DFT results

When a neutral Se-site vacancy (V_Se) in Sb2S2Se (space group C2/m) (30-atom host supercell) is calculated with HSE06+D3(BJ), the calculated widest DOS gap near the Fermi level E_F is 0.853 eV and the calculated E_LUMO − E_HOMO is 0.853 eV. In experiments on Sb2S2Se (alloy, Pnma), the band gap is 1.42 eV (film, optical transmission). When Y2Pt2Bi (space group P4/mbm) is calculated with DFT-LDA (remark: doubtful: it includes the strain energy of another functional's geometry), the enthalpy of formation is -1.09 eV atom⁻¹. When Ga substituting for Pt in Fe4Pt (space group I4/m) (1 in 5) is calculated with r2SCAN+rVV10 (remark: doubtful: it includes the strain energy of another functional's geometry), the substitution energy is 0.38 eV. When a neutral Hf antisite on the In site (Hf_In) (next to 4 Hf, 4 In and 4 Sc) in Sc2HfIn3 (space group P4/mmm) (24-atom simulation cell, with respect to the elemental phases) is calculated with r2SCAN+SOC (remark: doubtful: it includes the strain energy of another functional's geometry), the E_f is 0.87 eV. We ran r2SCAN+rVV10 on a neutral O interstitial in HfZrGa2 (space group C2) (32-atom cell, from the pure elements) and found that its E_f is -4.16 eV. We ran HISS on the (110) surface of Y2V2O7 (space group C2/m) (10.7 Å film) and found that its electron affinity is 2.16 eV. We ran HSE on the (101) surface of TaRu3Si2 (space group P4/mmm) (11.1 Å film) (remark: doubtful: it includes the strain energy of another functional's geometry) and found that its surface energy per unit area is 2.66 J m⁻². When a Ga dopant on a Zn site (Ga_Zn) (4-fold site) in Zn2TiO4 (space group P4322) (substituted fraction x = 1/8) is calculated with r²SCAN, the unit-cell edge length a is 5.986 Å, the lattice parameter c is 8.394 Å, the avg. dopant–NN distance (4 neighbors) is 1.878 Å and the ΔV_atom/V_atom is -0.282 %. When CdHg3S2TeSe (space group Amm2) is calculated with GGA-PBEsol, the transverse acoustic velocity v_T in polycrystalline form is 1.392 km s⁻¹ and the Debye temperature derived from elastic moduli is 153.4 K. We ran HLE17 on a Hg dopant on an Ag site (Hg_Ag) in K2AgCuTe2 (space group P-6m2) (substituted fraction x = 1/4) and found that its calculated widest DOS gap near the Fermi level E_F is 0.573 eV and its calculated E_LUMO − E_HOMO is 0.000 eV. We ran HSE on a neutral interstitial O atom (O_i) in W2P3 (space group C2/m) (30-atom cell, W-rich growth conditions) (remark: doubtful: it includes the strain energy of another functional's geometry) and found that its E_f is 0.64 eV. When the (11-20) Ru2CoNi surface (space group R-3m) (slab thickness = 7.8 Å) is calculated with r²SCAN, the magnetic moment is 0.97 μ_B/atom. When an Y dopant on a Zr site (Y_Zr) in PbZrO3 (space group Imma) (substituted fraction x = 1/6) is calculated with GGA-PBEsol, the substitution energy is 2.20 eV. We ran TASK on a sheet of Bi2Se2Te (space group R3m) (1 layer) and found that its average electron effective mass is 0.16 m_0. When Al2AsN (space group Cm) is calculated with GGA-PBEsol, the threshold energy for strong absorption (10 per micrometer) is 2.524 eV, the R at 589 nm is 32.54 %, the index of refraction n for 589 nm light is 3.648, the extinction coefficient at 589 nm is 0.169, the index of refraction n for 193 nm light is 1.886 and the extinction coefficient at 193 nm is 2.206. We ran r²SCAN on a neutral Rb antisite on the Fr site (Rb_Fr) in FrRbSb3 (space group Fmmm) (30-atom host supercell) and found that its calculated widest DOS gap near the Fermi level E_F is 0.409 eV and its calculated E_LUMO − E_HOMO is 0.409 eV.